Simulation summary

| Formula | Symmetry | Method | Result | lab value |
|---|---|---|---|---|
| potassium iridium platinum germanide KIrPtGe₂ | I4̄m2 | r2SCAN meta-GGA | Ir 5d PDOS at E_F (states/eV/Ir atom) 0.24; Pt 5d PDOS at E_F (states/eV/Pt atom) 0.12; Ge 4s PDOS at E_F (states/eV/Ge atom) 0.037; Ge 4p PDOS at E_F (states/eV/Ge atom) 0.28 | - |
| silver bismuth cadmium fluoride AgBiCdF₆ | P6̄ | r2SCAN meta-GGA | energy above hull (E_hull) 0.0 meV atom⁻¹; cohesive energy (E_coh) 3.53 eV/atom; calculated density 7.67 g/cm³; E_form (SOC) -2.187 eV/atom | - |
| KNa2PuBr6 | R3 | r2SCAN+rVV10 | energy above hull (E_hull) 43 meV atom⁻¹; cohesive energy (E_coh) 3.45 eV/atom; calculated density 4.08 g/cm³; E_form (SOC) -1.856 eV/atom | - |
| Y₂Pt₉Bi intermetallic | P4/mmm | r2SCAN meta-GGA | bismuth 6p occupation number per atom 2.9; centre of gravity of the occupied Bi 6p states with respect to the Fermi energy -5.51 eV | - |
| calcium iridium silicide Ca₃Ir₂Si₃ | Cmcm | r2SCAN meta-GGA | density of states at the Fermi level with spin-orbit coupling 0.47 per eV per atom; atomisation energy per atom including spin-orbit effects 4.89 eV/atom | - |
| Ga₄HCl₆ | Pmn2₁ | r2SCAN + SOC | r2SCAN gap with SOC 3.61 eV | - |
| potassium sodium neptunium bromide K₂NaNpBr₆ | P2₁/c | r2SCAN+rVV10 | E_f -1.93 eV/atom | - |
| β-CsCoO₂ | - | HSE06 hybrid DFT | max. abs. magnetic moment per Co atom (within atomic spheres) 2.79 μB; max. abs. magnetic moment per O atom (within atomic spheres) 0.37 μB | ordered moment 2.628 μB (for Co, 300 K, neutron powder diffraction) |
| cubic nickel iodine boracite (Ni₃B₇O₁₃I) | - | r2SCAN+U | magnetic moment 0.00 μ_B/atom | - |
| yttrium cobalt carbide YCoC | P4₂/mmc | r2SCAN meta-GGA | d ln M/d ln V 1.25; bulk modulus of elasticity 134 GPa | - |
| cobalt tin oxide Co₃SnO₈ | P6₃mc | r2SCAN+U | band-gap shift per unit pressure -9.8 meV/GPa; theoretical change in band gap per unit volumetric strain 1.47 eV; theoretical direct-gap volume deformation potential a_V 1.52 eV; d ln M/d ln V 0.81; bulk modulus of elasticity 150 GPa | - |
| lanthanum tantalum nitride La₃Ta₂N₆ | I4/mmm | r2SCAN meta-GGA | density of states at the Fermi level 0.16 per eV per atom | - |